Computed values

compound	space group	system	theory	remark	result	measured
CaPtSi	No. 198	-	rev-vdW-DF2	-	electronic DOS in a window of about ±0.4 eV centered on the Fermi energy 0.290 states/eV per atom	-
NbTaW7	No. 42	-	MACE-MPA-0 (machine-learned potential)	-	bulk modulus K 341 GPa	-
(11-20) In3Al2P3Sb2 surface	No. 160	slab thickness = 8.4 Å	PBEsol	-	surface energy γ 0.52 J m⁻²	-
(11-20) RuPt surface	No. 166	slab thickness = 8.1 Å	PET-OMat-S (machine-learned potential)	-	surface energy γ 2.35 J m⁻²	-
(110) TiRh2Al3 surface	No. 123	slab thickness = 6.2 Å	r²SCAN	-	mean nearest-neighbour (NN) spacing 2.549 Å; separation of the film's two opposite outermost atomic planes 4.409 Å; min. internuclear distance 2.465 Å	-
cubic SrRuO3	Pm-3m	-	HSE06	-	electronic DOS in a window of about ±0.4 eV centered on the Fermi energy 0.175 states/eV per atom; spin polarization P close to the Fermi level -92.97 %; G_Hill 97.67 GPa; VRH Young's modulus 252.2 GPa; C11 377.2 GPa; C12 113.6 GPa	SrRuO3 (Pnma): shear modulus = 60.1 GPa (sound velocities), Young's modulus = 161 GPa (sound velocities)
Ba2ZrRuO6	No. 139	H-for-O substitution, site fraction 1/18	PBEsol	-	substitution energy 3.20 eV	-
Pt4MgGa5	No. 8	-	HSE06	-	electronic DOS in a window of about ±0.4 eV centered on the Fermi energy 0.217 states/eV per atom; mixing enthalpy with respect to P-3m1 Pt2Mg3 and P-3m1 Pt2Ga3 -37.42 meV atom⁻¹	-
ZnO	No. 156	Ag-for-Zn substitution (site 6 of 6), x_Ag = 16.7%	HSE06	-	calculated largest spacing between adjacent energy levels near the Fermi level 0.543 eV; calculated ε(lowest unoccupied) − ε(highest occupied) 0.000 eV; total spin moment per cell 1 μB; maximum site-projected spin moment 0.583 μB	undoped ZnO (P63mc): band gap = 3.16 eV (powder, diffuse reflectance)
Zr2Sn	No. 62	neutral Zr self-interstitial, Zr-rich limit, 24-atom supercell	LAK	doubtful: it includes the strain energy of another functional's geometry	E_form 5.87 eV	-
SrRh2Al2	P4/nmm	(100) surface, 4.3 Å film	PBEsol	-	calculated electronic band gap 0.00 eV	-
(110) AgCu2Zn3 surface	No. 123	slab thickness = 8.0 Å	PBEsol	-	WF 4.63 eV	-
AgBO2	No. 15	-	PBEsol	-	isotropic aggregate VS 2.246 km/s; Debye temperature ΘD from the average sound velocity 328.0 K	-
chalcopyrite CuAlTe2	-	-	HSE06	-	C44 34.76 GPa; ν_VRH 0.292; speed of sound (longitudinal, polycrystalline) 4.120 km/s; isotropic aggregate VS 2.232 km/s; Debye temperature ΘD from the average sound velocity 245.2 K	Debye temperature = 303 K (chalcopyrite)
BaAl2Sn2	P4/nmm	neutral Ba vacancy, 30-atom cell	N12	-	electronic DOS in a window of about ±0.4 eV centered on the Fermi energy 0.379 states/eV per atom	-
La6As2P3Se	No. 2	neutral P-site vacancy (site 1 of 2), 36 atoms per supercell	HSE06	-	electronic DOS in a window of about ±0.4 eV centered on the Fermi energy 0.255 states/eV per atom	-